{"formula": "CdHg2Se5Zn2", "sg": "R3m, no. 160", "case": "+3.6% (0001) biaxial strain, out-of-plane dimension fixed", "xc": "MS-PBEl", "strain energy E_s [meV/atom]": 22.55, "mean in-plane stress σ_∥ (positive = tensile) [GPa]": 3.468}
{"formula": "AgGa4InSSe4Te3", "sg": "Cm, no. 8", "xc": "DFT (PBEsol)", "E_form [eV/atom]": -0.39}
{"formula": "AsCl6MgTl", "sg": "P312, no. 149", "xc": "hybrid DFT (HSE06)", "remark": "without LO-TO splitting", "highest optical phonon frequency at Γ [1/cm]": 302}
{"formula": "NiPd", "sg": "R-3m, no. 166", "xc": "hybrid DFT (HSE06)", "calculated energy gap [eV]": 0.00}
{"formula": "Cu2Sb-type manganese aluminum germanide", "case": "+2% (110) biaxial strain, out-of-plane dimension fixed", "xc": "r2SCAN+rVV10", "calculated energy gap [eV]": 0.00, "experiment": "unstrained MnAlGe (P4/nmm): band gap = 0 eV (metallic, no gap)"}
{"formula": "Al3Ir", "sg": "P-3m1, no. 164", "xc": "DFT (PBEsol)", "volume per atom [Å³/atom]": 15.1}
{"formula": "GaInNa2Se4", "sg": "I-4, no. 82", "xc": "hybrid DFT (HSE06)", "a-axis lattice constant [Å]": 6.645, "c-axis lattice parameter [Å]": 10.44, "crystal density [g/cm3]": 3.938, "avg. NN distance r_NN [Å]": 2.557, "shortest Ga–X distance (X in the first shell) [Å]": 2.415, "maximum first-shell bond length around gallium [Å]": 2.415}
{"formula": "Ag2C3CuN3S3", "sg": "Cm, no. 8", "xc": "r2SCAN+D4", "direction-averaged optical dielectric constant": 3.741, "static refractive index n(0) averaged over directions": 1.934}
{"formula": "Cd3HgS4", "sg": "P-43m", "xc": "DFT (r2SCAN)", "volume per atom [Å³/atom]": 25.6}
{"formula": "HgZn4STe4", "sg": "R3m", "case": "+1% uniaxial strain along [1-100]", "xc": "PET-MAD-S 1.6 (machine-learned potential)", "remark": "without LO-TO splitting", "highest optical phonon frequency at Γ [1/cm]": 295}
{"formula": "Al5As4In2Sb3", "sg": "R3m, no. 160", "xc": "hybrid DFT (HSE06)", "E_form [eV/atom]": -0.38}
{"formula": "γ-GeSe4Sr2", "case": "under biaxial strain of -0.75% in the (001) plane", "xc": "DFT (PBEsol)", "remark": "without LO-TO splitting", "highest optical phonon frequency at Γ [1/cm]": 278}
{"formula": "PtAu5", "sg": "Cmmm", "xc": "hybrid DFT (HSE06)", "volume per atom [Å³/atom]": 17.1}
{"formula": "GeMn3", "sg": "Fm-3m, no. 225", "xc": "hybrid DFT (HSE06)", "remark": "without LO-TO splitting", "highest optical phonon frequency at Γ [1/cm]": 212}
{"formula": "WMnRuAl", "sg": "F-43m", "xc": "PBEsol+DMFT", "max. long-lived d moment (PM state) [Bohr magnetons]": 0.142, "largest instantaneous d-electron local moment [Bohr magnetons]": 1.844, "QP mass enhancement": 1.212}
{"formula": "ordered NbAs0.125P0.875", "sg": "Cmm2, no. 35", "case": "pressure: 3 GPa", "xc": "N12", "density of states within about 0.4 eV of the Fermi energy [states/eV per atom]": 0.228}
{"formula": "Ba6SSe3Te2", "sg": "C2/m, no. 12", "xc": "PET-OMAD-S+D3(BJ) (machine-learned potential)", "incompressibility [GPa]": 40}
{"formula": "Na2PSe4Tl", "sg": "I-42m, no. 121", "case": "pressure: 2 GPa", "xc": "hybrid DFT (HSE06)", "volume per atom [Å³/atom]": 26.6}
{"formula": "Ni3Sn", "sg": "I4/mmm", "case": "-3% biaxial strain in the (110) plane, other dimensions held", "xc": "DFT (r2SCAN)", "avg. NN distance r_NN [Å]": 2.527, "shortest Sn–X distance (X in the first shell) [Å]": 2.527, "maximum first-shell bond length around tin [Å]": 2.668}
{"formula": "CuRh2Zn3", "sg": "Cmmm, no. 65", "case": "in the unit cell of Rh2AgZn3", "xc": "hybrid DFT (HSE06)", "density of states within about 0.2 eV of the Fermi energy [states/eV per atom]": 0.130}
{"formula": "ordered Ge0.5Si0.5O2", "sg": "Cmmm, no. 65", "case": "pressure: 6 GPa", "xc": "DFT (PBEsol)", "calculated minimum vertical band gap [eV]": 3.182}
{"formula": "C4HfNbTi2", "sg": "Pmm2, no. 25", "xc": "DFT (PBEsol)", "lowest optical phonon frequency at Γ (imaginary shown as negative) [1/cm]": 170.1, "electron-phonon coupling strength λ": 0.413, "electronic mean free path at T = 300 K [nm]": 8.012}
{"formula": "orthorhombic-I ZrO2", "sg": "Pbca", "xc": "DFT (LDA)", "calculated energy gap [eV]": 3.65, "experiment": "ZrO2 (phase not stated): band gap = 5.8 eV"}
{"formula": "OVZr3", "sg": "Pm-3m, no. 221", "xc": "PBEsol+U", "lowest optical phonon frequency at Γ (imaginary shown as negative) [1/cm]": 161.2}
{"formula": "AlPdRhZn", "sg": "P4mm, no. 99", "case": "uniaxial [110] strain of +1.5%", "xc": "DFT (r2SCAN)", "lowest optical phonon frequency at Γ (imaginary shown as negative) [1/cm]": 117.9}
{"formula": "Ga4BAs5", "sg": "I-4m2", "xc": "hybrid DFT (HSE06)", "lowest optical phonon frequency at Γ (imaginary shown as negative) [1/cm]": 65.10}
{"formula": "Ga2HfTiZr8", "sg": "I4/mmm, no. 139", "xc": "PET-OMAD-S (machine-learned potential)", "modulus of rigidity (Hill average) [GPa]": 27.24, "polycrystalline Young's modulus (Hill) [GPa]": 74.25, "highest zone-center phonon frequency of the computed cell [1/cm]": 237.9, "ΔH_mix relative to Zr4TiGa (P4/mmm) and Zr4HfGa (P4/mmm) [meV/atom]": 2.265, "Poisson's ratio (Voigt–Reuss–Hill average)": 0.363}
{"formula": "CdPt2Ru", "sg": "P4/mmm, no. 123", "xc": "DFT (PBEsol)", "Θ_D (elastic) [K]": 309.7}
{"formula": "Al3AsIn2P4", "sg": "Imm2, no. 44", "xc": "DFT (PBEsol)", "reciprocal of the direction-averaged inverse hole effective mass [m0]": 0.390, "modulus of rigidity (Hill average) [GPa]": 38.57, "polycrystalline Young's modulus (Hill) [GPa]": 98.90, "Poisson's ratio (Voigt–Reuss–Hill average)": 0.282, "empirical-model Hv [GPa]": 5.824, "v_L (polycrystal) [km s⁻¹]": 5.841}
{"formula": "Ba2O6SbSc", "sg": "Fm-3m, no. 225", "xc": "hybrid DFT (HSE06)", "calculated minimum vertical band gap [eV]": 5.432, "experiment": "band gap = 4.2 eV (powder, diffuse reflectance)"}
{"formula": "HgMgS5Zn3", "sg": "R3m, no. 160", "xc": "r2SCAN+D3(BJ)-ATM+SOC", "E_form [eV/atom]": -0.99}
{"formula": "ordered Sc0.5Al0.5N", "sg": "I41/amd, no. 141", "case": "under biaxial strain of -1.5% in the (110) plane", "xc": "hybrid DFT (HSE06)", "calculated minimum vertical band gap [eV]": 2.022, "strain energy E_s [meV/atom]": 8.511, "mean in-plane stress σ_∥ (positive = tensile) [GPa]": -9.137}